First-principles data

Zr2SSe2Te (space group Cm), uniaxial [010] strain of -1% | HSE06+D3(BJ) | volume: 24.5 A^3/atom
strontium magnesium selenide SrMg2Se3 (space group Immm) | vdW-DF2 (remark: without LO-TO splitting) | maximum zone-center phonon frequency (no LO-TO splitting): 230 cm⁻¹
Na2SiP2 (space group Ibam) | r2SCAN0 | computed bandgap energy: 2.45 eV
CuHg2GaSe4 (space group I-42m) | BLYP+D3(BJ) | lowest optical phonon frequency at Γ (imaginary shown as negative): 27.88 cm⁻¹
SnGeSiN4 (space group Imma) | PBEsol | lowest optical phonon frequency at Γ (imaginary shown as negative): 98.14 cm⁻¹
Ta3Nb2Rh intermetallic (space group P4/mmm) | HSE06 | volume: 17.2 A^3/atom
cesium potassium phosphide CsK2P (space group Fm-3m) | r²SCAN (remark: without LO-TO splitting) | maximum zone-center phonon frequency (no LO-TO splitting): 127 cm⁻¹
Li2MgSnSe3S (space group P1) | PBEsol | hole effective mass mh* harmonically averaged over directions: 0.548 m0 | G_VRH: 12.78 GPa | Hill-averaged Young's modulus: 34.00 GPa | polycrystalline Poisson's ratio ν (Hill average): 0.331 | polycrystalline longitudinal sound velocity: 3.740 km/s
TiV3Mo2Ru2N4 (space group C2) | PBEsol (remark: doubtful: it relaxed to a cell whose proportions differ from the given one's by over 8%) | volume: 11.0 A^3/atom
CsRbLiGaH6 (space group P3m1) | AFQMC | E_coh: 2.246 eV/atom
lanthanum copper oxytelluride (space group P4/nmm) | HSE06 | computed bandgap energy: 2.30 eV; vs lab value: band gap = 2.4 eV (powder, optical measurement)
ZnCd3O2S2 (space group C2) | HSE06 | mean bond length at the Cd site for 2-fold coordination: 2.219 Å | mean bond length at the Zn site for 2-fold coordination: 1.979 Å
BaIrGe3 (space group I4mm) | r²SCAN | phonon-limited in-plane resistivity ρab at 300 K: 32.27 μΩ·cm | ρc (phonon-limited, 300 K): 22.75 μΩ·cm | λep: 0.380 | electron MFP at 300 K: 8.464 nm
GaAl3AsSb3 (space group Amm2), external pressure of 1 GPa | r²SCAN (remark: without LO-TO splitting) | maximum zone-center phonon frequency (no LO-TO splitting): 359 cm⁻¹
B4P3Sb (space group P3m1), uniaxial [1-100] strain of -0.5% | r²SCAN | strain energy: 0.361 meV per atom | uniaxial stress (tension positive): -1.737 GPa
aluminum monoxide (space group Immm), keeping the GaO lattice | DD-r2SCANH | computed min. direct gap: 4.499 eV